- SeS5 (space group P1, no. 1): PBE+D3(BJ) ρ 2.769 g/cm3, average nearest-neighbor distance 2.102 Å, unit-cell parameter a 4.308 Å, lattice parameter b 6.175 Å, c-axis lattice parameter 6.188 Å, mean interatomic distance between selenium and its 2 nearest neighbouring atoms 2.253 Å
- CuAg2Ir6Co3 (space group Pm, no. 6): DFT (PBEsol) ρ 16.66 g/cm3, average nearest-neighbor distance 2.562 Å, unit-cell parameter a 6.267 Å, lattice parameter b 2.696 Å, c-axis lattice parameter 9.841 Å, β (conventional cell) 105.3 °
- Bi2SnSeS2 (space group Immm, no. 71): DFT (PBE) ρ 7.111 g/cm3, average nearest-neighbor distance 2.944 Å, unit-cell parameter a 4.583 Å, lattice parameter b 5.992 Å, c-axis lattice parameter 11.56 Å, mean interatomic distance between selenium and its 6 nearest neighbouring atoms 3.037 Å
- Ga2AsBr (space group Pmn21, no. 31): DFT (PBEsol) ρ 4.372 g/cm3, average nearest-neighbor distance 2.472 Å, unit-cell parameter a 3.967 Å, lattice parameter b 6.074 Å, c-axis lattice parameter 9.276 Å, mean interatomic distance between bromine and its 3 nearest neighbouring atoms 2.668 Å
- Nb3WO8 (space group Pmmm, no. 47): DFT (PBE) ρ 6.918 g/cm3, average nearest-neighbor distance 2.019 Å, unit-cell parameter a 2.858 Å, lattice parameter b 7.029 Å, c-axis lattice parameter 7.056 Å, mean interatomic distance between niobium and its 6 nearest neighbouring atoms 2.063 Å
- Rh2O3(II)-type Ga2O3: DFT (PBE) ρ 6.325 g/cm3, average nearest-neighbor distance 1.965 Å, unit-cell parameter a 7.465 Å, lattice parameter b 5.079 Å, c-axis lattice parameter 5.191 Å, mean interatomic distance between gallium and its 6 nearest neighbouring atoms 2.039 Å [experiment: Ga2O3 (α (corundum type), R-3c): density 6.4762 g/cm³ (297 K, X-ray density)]
- Sr2CaReS6 (space group I4/m): DFT (PBEsol) ρ 4.355 g/cm3, average nearest-neighbor distance 2.507 Å, unit-cell parameter a 6.665 Å, c-axis lattice parameter 10.20 Å, mean interatomic distance between strontium and its 8 nearest neighbouring atoms 3.166 Å
- ReLi2Na3O6 (space group C2, no. 5): DFT (PBEsol) ρ 4.695 g/cm3, average nearest-neighbor distance 2.016 Å, unit-cell parameter a 5.393 Å, lattice parameter b 9.461 Å, c-axis lattice parameter 5.532 Å, β (conventional cell) 113.8 °
- Li6SbAs (space group Amm2, no. 38): DFT (PBEsol) ρ 2.795 g/cm3, average nearest-neighbor distance 2.587 Å, unit-cell parameter a 8.040 Å, lattice parameter b 13.54 Å, c-axis lattice parameter 7.805 Å, mean interatomic distance between antimony and its 11 nearest neighbouring atoms 2.830 Å
- BiSc2Li4SbS8 (space group P-1, no. 2): DFT (PBEsol) ρ 3.882 g/cm3, average nearest-neighbor distance 2.616 Å, unit-cell parameter a 6.428 Å, lattice parameter b 7.518 Å, c-axis lattice parameter 7.618 Å, mean interatomic distance between bismuth and its 6 nearest neighbouring atoms 2.755 Å
- Sn2FeTaO6 (space group Fm-3m): DFT (PBEsol) (remark: not the ground state) ρ 7.575 g/cm3, average nearest-neighbor distance 2.145 Å, unit-cell parameter a 7.937 Å, mean interatomic distance between tin and its 12 nearest neighbouring atoms 2.806 Å
- HfTi2Si3O12 (space group P1): DFT (PBEsol) ρ 3.106 g/cm3, average nearest-neighbor distance 1.681 Å, unit-cell parameter a 5.423 Å, lattice parameter b 5.860 Å, c-axis lattice parameter 9.269 Å, mean interatomic distance between titanium and its 4 nearest neighbouring atoms 1.805 Å
- ZnMg3Ge2O8 (space group P-3m1, no. 164): DFT (PBEsol) ρ 4.434 g/cm3, average nearest-neighbor distance 1.854 Å, unit-cell parameter a 5.990 Å, c-axis lattice parameter 4.961 Å, mean interatomic distance between germanium and its 4 nearest neighbouring atoms 1.778 Å
- WCrTi2C4 (space group R-3m, no. 166): DFT (PBEsol) ρ 8.292 g/cm3, average nearest-neighbor distance 2.107 Å, unit-cell parameter a 2.994 Å, c-axis lattice parameter 29.38 Å, mean interatomic distance between chromium and its 6 nearest neighbouring atoms 2.057 Å, mean interatomic distance between tungsten and its 6 nearest neighbouring atoms 2.152 Å
- Sn3Ag5Pd4 (space group P3m1, no. 156): DFT (PBEsol) ρ 10.77 g/cm3, average nearest-neighbor distance 2.750 Å, unit-cell parameter a 4.580 Å, c-axis lattice parameter 11.22 Å, mean interatomic distance between palladium and its 8 nearest neighbouring atoms 2.789 Å
- TaCu3Se4 (space group P-43m, no. 215): DFT (PBEsol) ρ 6.573 g/cm3, average nearest-neighbor distance 2.428 Å, unit-cell parameter a 5.579 Å, mean interatomic distance between selenium and its 4 nearest neighbouring atoms 2.430 Å [experiment: a = 5.66 Å (powder, X-ray diffraction)]